{"compound": "hexagonal intermetallic CaRh3Sn2", "space_group": "P6/mmm", "method": "hybrid DFT (HSE06)", "elastic constant C44 [GPa]": 76.80, "Poisson's ratio (Hill average)": 0.274, "longitudinal speed of sound in a polycrystal [km/s]": 5.104, "transverse speed of sound in a polycrystal [km/s]": 2.847, "elastic Debye temperature [K]": 349.6}
{"compound": "LaMnAl6", "space_group": "P4/mmm", "system": "spins alternating (001) planes", "method": "hybrid DFT (HSE06)", "calculated band gap [eV]": 0.0}
{"compound": "monoclinic C3H9ClGe", "space_group": "P21/m", "method": "HSE06+BSE", "binding energy of the lowest direct exciton [eV]": 1.930, "energy of the lowest bright exciton [eV]": 4.896, "refractive index at 589 nm with excitons": 1.725}
{"compound": "orthorhombic hafnium tantalum platinum silicide (Hf2TaPtSi4)", "space_group": "Pmm2", "method": "hybrid DFT (HSE06)", "density of states within about 0.2 eV of the Fermi level [states/eV per atom]": 0.424}
{"compound": "trigonal Re2NbSe2Te4", "space_group": "P3m1", "method": "r²SCAN+rVV10", "density of states within about 0.2 eV of the Fermi level [states/eV per atom]": 0.525, "spin polarisation near the Fermi level [%]": 17.84, "largest spin moment on one atom [μB]": 0.891}
{"compound": "V4ZrS10", "space_group": "P-3m1", "system": "-3% biaxial strain in the (0001) plane", "method": "rev-vdW-DF2", "calculated band gap [eV]": 0.0}
{"compound": "tetragonal europium magnesium antimonide (EuMgSb)", "space_group": "I4/mmm", "method": "r²SCAN+SOC", "net magnetic moment [μB per atom]": 2.3}
{"compound": "rhombohedral CB4Cl6O", "space_group": "R3m", "system": "at 4 GPa", "method": "DFT (LDA)", "volume [Å³ per atom]": 16, "experiment": "CB4Cl6O (R3m) at ambient pressure: volume 22.69 Å³/atom (292 K, diffraction)"}